Calculated properties

According to HSE06 hybrid DFT, the (001) surface of Sr2NF (Fd-3m) (10.6 Å film) has a mean distance to the nearest neighbour of 2.545 Å, a distance between the film's outermost nuclei of 8.054 Å and a shortest distance between two atoms of 2.464 Å.

According to PBEsol+DMFT, a neutral Vac_V center in Nb4VN5 (P-6m2, No. 187) (40-site supercell) has a largest lasting moment of a d shell in the paramagnet of 0.544 μB and a largest instantaneous moment of a d shell of 1.766 μB.

According to DD-RSH-CAM, ilmenite-type MgGeO3 (R-3, No. 148) has a computed widest gap near the Fermi level of 7.961 eV and a computed gap between filled and empty levels of 7.961 eV. In experiments on MgGeO3 (Pbca), the optical gap is 5.68 eV (polycrystal, 295 K, diffuse reflectance).

At the HISS level, La substituting for Ca in CaY2HfAs4 (P2/m) (1 in 4) shows a density of states within about 0.4 eV of the Fermi level of 0.099 states/eV per atom.

At the HSE06 hybrid DFT level, a neutral S_Se center (site 5 of 5) in Sn4Ge4SSe7 (Pm, No. 6) (32-site supercell) shows a computed widest gap near the Fermi level of 1.072 eV and a computed gap between filled and empty levels of 1.072 eV.

According to DFT (PBEsol), Y2ScN3 (Immm, No. 71) (remark: without LO-TO splitting) has a highest zone-center phonon of 529 cm-1.

At the r2SCAN meta-GGA level, the (100) face of Ag5Sn (C2/m, No. 12) (9.5 Å thick) shows a surface energy of 0.76 J/m2.

According to PET-OMat-S (machine-learned potential), a Co_Ni center in half-Heusler TiNiSb (sublattice concentration 1/8) has a substitution energy of -0.53 eV.

At the HSE06 hybrid DFT level, a F_O center (next to 3 Na, 2 Ni and 1 Pb) in Na2NiPbO4 (P2/m, No. 10) (12.5% F-doped) shows a computed gap between filled and empty levels of 0.000 eV, a net spin moment of the cell of 4.924 μB and a largest spin moment on one atom of 1.715 μB.

At the PET-OMat-S (machine-learned potential) level, Zr2Rh25 (I4/mmm, No. 139) (middle dopant–dopant configuration) shows an interaction energy of the pair (negative for attraction) of -0.056 eV.

At the r2SCAN meta-GGA level, Sn substituting for Al in WFe4Al (F-43m) (1 in 4) (remark: doubtful: two programs disagree under PBEsol) shows a net spin moment of the cell of 34.31 μB.

According to HSE12s, a Hf_Sc center (14-fold site) in Sc3VRu4 (P4/mmm, No. 123) (sublattice concentration 1/12) has a density of states within about 0.4 eV of the Fermi level of 0.322 states/eV per atom.

According to DFT (PBEsol), CaAg2ZnF8 (C2/m) has a bulk modulus of 73 GPa.

According to optB88-vdW, the (10-11) surface of Ni3Cu2 (R-3m) (6.4 Å film) (remark: doubtful: it includes the strain energy of another functional's geometry) has a surface energy of 2.41 J/m2.

According to DFT (PBEsol), a Mo_Ga center in L12 Fe3Ga (sublattice concentration 1/8) (remark: doubtful) has a density of states within about 0.4 eV of the Fermi level of 0.785 states/eV per atom, a spin polarisation near the Fermi level of -24.17 %, a net spin moment of the cell of 51.19 μB and a largest spin moment on one atom of 2.295 μB.

According to r2SCAN meta-GGA, Ba2PdGe (R3m, No. 160) has a formation energy of -0.67 eV/atom.